Computed values

| crystal | symmetry | system | method | remark | result | expt. |
|---|---|---|---|---|---|---|
| rhombohedral HgCdSTe | R3m, No. 160 | at 0.5 GPa | PBEsol | - | V/N 29.1 Å3/atom | - |
| hawleyite (cadmium(II) sulfide) | - | - | PET-OMat-S (machine-learned potential) | without LO-TO splitting | top zone-centre optical mode 217 cm⁻¹ | CdS (F-43m): highest zone-centre phonon 246 cm⁻¹ (film, 4.1 nm, 100 K, in situ resonant Raman) |
| trigonal LaScO₃ (lanthanum scandium oxide) | P3m1, No. 156 | - | rSCAN | - | average electron effective mass 1.01 m_e | - |
| C3Si | P3m1 | - | HSE06 | - | calculated band gap Eg 2.17 eV | - |
| delafossite silver aluminum oxide | R3̄m, No. 166 | - | PBE | - | formation enthalpy -1.95 eV per atom | - |
| tetragonal MnCo₄Ni₃ | P4̄m2, No. 115 | under biaxial strain of +1.5% in the (100) plane | PBEsol | - | density of states within about 0.2 eV of the Fermi energy 0.970 states/eV per atom; electron spin polarization in an energy window around EF -37.82 %; largest local magnetic moment (spin contribution) 3.074 μ_B; strain energy 3.628 meV per atom; mean in-plane normal stress in the tension-positive convention 3.647 GPa | - |
| trigonal ordered Mg₀.₅Hg₀.₅O | P3m1, No. 156 | - | SevenNet-l3i5 (machine-learned potential) | - | formation enthalpy -1.33 eV per atom | - |
| tetragonal InPS₄ | I4̄, No. 82 | [001] axis strained uniaxially by -1.5% | AM05 | - | calculated band gap Eg 2.35 eV | unstrained InPS4 (I-4): band gap 3.44 eV |
| trigonal Cd₆S₅Te | P3m1, No. 156 | under biaxial strain of -2.25% in the (0001) plane | PBEsol | - | V/N 25.6 Å3/atom | - |
| monoclinic Sn₃Ge₂SiN₈ | C2/m, No. 12 | [001] axis strained uniaxially by +2% | PBEsol | - | unit-cell edge length a 10.43 angstrom; unit cell dimension b 6.052 angstrom; lattice parameter c 6.216 angstrom; mass density 6.685 g/cc; average nearest-neighbor distance 1.994 angstrom; minimum distance from N to its nearest neighbors 1.951 angstrom | - |
| WMoS₂Se₂ | - | two-dimensional structure, under an in-plane biaxial strain of -0.8% | PBE | - | strain energy 1.898 meV per atom; avg. in-plane σ2D (tension > 0) -1.245 N/m | - |
| tetragonal CSi₇ | I4̄2m, No. 121 | - | PBE | - | V/N 17.4 Å3/atom | - |
| tetragonal Cd₆S₅Se | P4̄m2, No. 115 | - | PBE+D3(BJ) | - | mh* (harmonic average over directions) 0.282 m_e; shear modulus (VRH average) 15.30 GPa; E_VRH 42.16 GPa; c11 83.98 GPa; c12 37.01 GPa | - |
| pre-perovskite lead titanium oxide | I4/m, No. 87 | under biaxial strain of -2.25% in the (110) plane | PBE | - | lattice parameter c 3.709 angstrom; mass density 6.756 g/cc; average nearest-neighbor distance 1.922 angstrom; minimum distance from Ti to its nearest neighbors 1.771 angstrom; maximum distance from Ti to its first-shell neighbors 1.933 angstrom; out-of-plane strain normal to (110) 1.997 % | unstrained PbTiO3 (P4mm): density 7.9 g/cm³ (single crystal); unstrained PbTiO3 (I4/m): a = 12.385, c = 3.82 Å (293 K, diffraction) |
| monoclinic In₃GaSbAs₃ | Pm, No. 6 | under biaxial strain of -0.75% in the (001) plane | WC | - | strain energy 1.258 meV per atom; mean in-plane normal stress in the tension-positive convention -0.785 GPa | - |
| rhombohedral NaYbSe₂ | R3̄m, No. 166 | [11̄00] axis strained uniaxially by -3% | PBE | doubtful | strain energy 5.841 meV per atom | - |
| orthorhombic CdHgPCl | Pmm2, No. 25 | - | r²SCAN+rVV10 | doubtful | mh* (harmonic average over directions) 0.483 m_e | - |
| orthorhombic NbFe | Cmmm, No. 65 | - | r2SCAN | not the ground state | magnetic moment per atom 0.93 μB per atom | - |
| trigonal Na₃Cl₂I | P3̄m1, No. 164 | +2.4% biaxial strain in (0001), no Poisson relaxation | PBE | without LO-TO splitting | top zone-centre optical mode 199 cm⁻¹ | - |
| tetragonal RuNiGe₂ | P4/mmm, No. 123 | under biaxial strain of +1.5% in the (001) plane | PBE | - | unit-cell edge length a 3.099 angstrom; lattice parameter c 5.714 angstrom; mass density 9.232 g/cc; average nearest-neighbor distance 2.599 angstrom; minimum distance from Ge to its nearest neighbors 2.583 angstrom; maximum distance from Ge to its first-shell neighbors 3.099 angstrom | - |
| trigonal ordered HfSe₀.₅Te₁.₅ | P3m1, No. 156 | - | LAK | - | density of states within about 0.2 eV of the Fermi energy 0.144 states/eV per atom | - |
| monoclinic Ir₂CoNi₅Si₈ | Pm, No. 6 | [010] axis strained uniaxially by -1% | PBE | - | density of states within about 0.4 eV of the Fermi energy 0.327 states/eV per atom; strain energy 0.155 meV per atom; σ (uniaxial, tension positive) -0.646 GPa | - |
| orthorhombic ordered Sn₀.₅Ge₀.₅S₂ | Cmmm, No. 65 | - | r2SCAN | - | formation enthalpy -0.16 eV per atom | - |
| CaSbSe3 | R-3 | - | PBE+D3(BJ) | - | average electron effective mass 0.61 m_e | - |
| monoclinic In₄Ga₂P₃As₃ | Cm, No. 8 | [001] axis strained uniaxially by -2% | PBEsol | - | strain energy 1.914 meV per atom; σ (uniaxial, tension positive) -1.181 GPa | - |
| GaBP2 | P3m1 | - | HSE06@PBE | - | calculated band gap Eg 1.01 eV | - |
| Zn2SSe | R3m | - | PBE0@PBE | - | calculated smallest direct gap 3.315 eV | - |
| TiNbC | R3m | - | MACE-MPA-0 (machine-learned potential) | - | formation enthalpy -0.58 eV per atom | - |
| YLuCl₆ | - | two-dimensional structure, under an in-plane biaxial strain of +1.5% | HSE06@PBE | - | calculated smallest direct gap 6.954 eV | - |
| hexagonal ordered W₀.₅Mo₀.₅Co₃ | P6̄m2, No. 187 | [0001] axis strained uniaxially by -2% | PET-OMat-S (machine-learned potential) | - | strain energy 6.049 meV per atom; σ (uniaxial, tension positive) -8.536 GPa | - |
| TaOS | Cmmm | at 8 GPa | PBEsol | - | density of states within about 0.2 eV of the Fermi energy 0.480 states/eV per atom | - |
| monoclinic Mn₅S₈ | C2/m, No. 12 | - | PBE | - | density of states within about 0.4 eV of the Fermi energy 0.450 states/eV per atom; electron spin polarization in an energy window around EF 8.60 %; largest local magnetic moment (spin contribution) 3.603 μ_B | - |